DFT results

orthorhombic ClH₄Na₅ (space group Immm, no. 71)
functional: DD-PBE0
calculated band gap: 6.49 eV

PtS2Cl2 (space group C2/m)
functional: rVV10
calculated band gap: 0.77 eV

monoclinic BiLaNa₂S₃Te (space group Pm, no. 6), +0.5% uniaxial strain along [001]
functional: DFT (r2SCAN)
calculated band gap: 2.15 eV

LiN3 (space group C2/m)
functional: DD-PBE0
calculated band gap: 6.77 eV

Cd2PAt (space group I-42d)
functional: MN15
calculated band gap: 2.52 eV

orthorhombic AuBiCsLi (space group Ama2, no. 40)
functional: GAM
calculated band gap: 0.23 eV

cinnabar-phase CdTe, +0.5% uniaxial strain along [1-100]
functional: TASK
calculated band gap: 1.14 eV
expt.: unstrained CdTe (F-43m): band gap = 1.56 eV (bulk)

tetragonal Cl₄Cs₂I₂Te (space group I4/mmm, no. 139), at 4.5 GPa
functional: r2SCAN+rVV10
calculated band gap: 1.44 eV

rhombohedral As₄Ga₂In₅N₃ (space group R3m, no. 160)
functional: DFT (r2SCAN)
calculated band gap: 0.00 eV

rhombohedral Ge₄N₃P₅ (space group R3, no. 146)
functional: HSEsol
calculated band gap: 0.00 eV

GaAl2B2N5 (space group Cm)
functional: DFT (PBEsol)
calculated band gap: 2.90 eV

orthorhombic K₂Pt₃Te₄ (space group Fmmm, no. 69)
functional: sX-LDA
calculated band gap: 0.95 eV

trigonal BaBiO₆Pt (space group P312, no. 149), +1% uniaxial strain along [11-20], other dimensions held
functional: hybrid DFT (HSE06)
calculated band gap: 0.00 eV

rhombohedral Ca₃Nb₂O₈ (space group R-3m, no. 166)
functional: hybrid DFT (HSE06)
calculated band gap: 5.78 eV

Ag2CdGeS4 (space group I-4), +2.25% biaxial strain in the (001) plane, other dimensions held
functional: LMBJ
calculated band gap: 1.91 eV
expt.: unstrained Ag2CdGeS4 (orthorhombic, Pna2_1, Pna21): band gap = 2.32 eV

tetragonal NaRbTe (space group P4/nmm, no. 129)
functional: PBEsol+D3(BJ)+SOC
calculated band gap: 1.57 eV

Pb2GeSSe2 (space group I4mm)
functional: B3LYP
calculated band gap: 1.73 eV

rock-salt RbI (space group Fm-3m)
functional: DD-PBE0
calculated band gap: 6.26 eV
expt.: band gap = 6.3 eV (rock salt, mostly low-temperature values)

monoclinic ordered Cr₂Al₀.₅In₀.₅B₂ (space group C2/m, no. 12)
functional: hybrid DFT (HSE06)
calculated band gap: 0.00 eV

tetragonal AlAs₂B (space group P-4m2, no. 115), -1.6% uniaxial strain along [001]
functional: DFT-LDA
calculated band gap: 0.48 eV

Mg6TeS5 (space group Cm)
functional: DD-PBE0
calculated band gap: 4.24 eV

tetragonal ordered Hf₀.₅Zr₀.₅AgCuAl (space group P-4m2, no. 115), on the lattice of HfZrPd2Cu2Al2
functional: r2SCAN+SOC
calculated band gap: 0.00 eV

HgSc2Se2Te2 (space group C2), on the lattice of HgGa2Se2Te2
functional: GW (G0W0 from HSE06)
calculated band gap: 2.16 eV

tetragonal F₄Ta (space group I4/mmm, no. 139)
functional: rSCAN
calculated band gap: 0.00 eV

half-Heusler GeIrTa, on the lattice of TaIrSi
functional: hybrid DFT (HSE06)
calculated band gap: 1.63 eV
expt.: unstrained GeIrTa (cubic half-Heusler (LiAlSi-type), F-43m): band gap = 1.64 eV (ceramic, 300 K, UV-vis diffuse reflectance)

orthorhombic Ag₂AsO₈PSr₂ (space group Amm2, no. 38)
functional: hybrid DFT (HSE06)
calculated band gap: 3.37 eV

tetragonal Ba₂Ge₂RhRu (space group P-4m2, no. 115), +1% uniaxial strain along [100], other dimensions held
functional: DFT (PBEsol)
calculated band gap: 0.00 eV

monoclinic ordered Ga₀.₅Al₀.₅As (space group P2₁/m, no. 11)
functional: r2SCANh
calculated band gap: 0.96 eV

InSn3C3N (space group Pm)
functional: B1WC
calculated band gap: 1.42 eV

rhombohedral I₂Lu₂Pb (space group R-3m, no. 166)
functional: BEEF-vdW
calculated band gap: 0.21 eV

MgZnO2 (space group Pmmn)
functional: B1WC
calculated band gap: 3.90 eV
expt.: Mg0.5Zn0.5O (alloy): band gap = 4.5 eV (film, metastable solid solution)

Ba4PTe2I (space group I4/mmm)
functional: PBE0+SOC
calculated band gap: 2.09 eV